Computed values

| Compound | Space group | Functional | Result | lab value |
|---|---|---|---|---|
| NbS$_{4}$Tl$_{3}$ | I-43m, cubic | DFT-HSE06 | computed minimum direct band gap 3.13 eV | band gap = 2.58 eV |
| Al$_{4}$Gd$_{4}$O$_{11}$ | Pm, monoclinic | DFT-HSE06 | computed minimum direct band gap 2.51 eV | - |
| Cd$_{2}$O$_{8}$Sn$_{3}$ | C2/m, monoclinic | DFT-HSE06 | computed minimum direct band gap 2.91 eV | - |
| AlAuSiTe$_{4}$ | I-4, tetragonal | HSE06+D3 | computed minimum direct band gap 2.03 eV; mass density 6.41 g/cc; energy above the convex hull of competing phases 29 meV/atom | - |
| Ag$_{2}$GaInTe$_{4}$ | I-4, tetragonal | DFT-HSE06 | computed minimum direct band gap 1.13 eV | AgGa0.5In0.5Te2 (alloy, I-42d): band gap = 1.12 eV (film, 295 K, optical absorption edge) |
| Gd$_{3}$Al$_{5}$O$_{12}$ (gadolinium aluminum garnet) | Ia-3d, cubic | DFT-HSE06 | computed minimum direct band gap 5.99 eV | optical gap = 5.87 eV (garnet, UV/vis absorption) |
| CdTe (cadmium telluride) | P6$_{4}$22, hexagonal | DFT-HSE06 | computed minimum direct band gap 1.08 eV | CdTe (F-43m): band gap = 1.5 eV (bulk) |
| GePb$_{2}$SnTe$_{4}$ | R3m, rhombohedral | DFT-HSE06 | computed minimum direct band gap 1.03 eV; mass density 7.15 g/cc; energy above the convex hull of competing phases 32 meV/atom | - |
| Ga$_{2}$Te$_{3}$ (gallium(III) telluride) | Cc, monoclinic | DFT-HSE06 | computed minimum direct band gap 1.51 eV | - |
| Al$_{2}$Se$_{4}$Te | I4/m, tetragonal | DFT-HSE06 | computed minimum direct band gap 2.58 eV | - |
| CaZr(BO$_{3}$)$_{2}$ (calcium zirconium borate) | R-3, rhombohedral | DFT-HSE06 | computed minimum direct band gap 6.29 eV | - |
| Ag$_{2}$CdS$_{3}$SiTe | Cm, monoclinic | DFT-r2SCAN | computed minimum direct band gap 1.16 eV | - |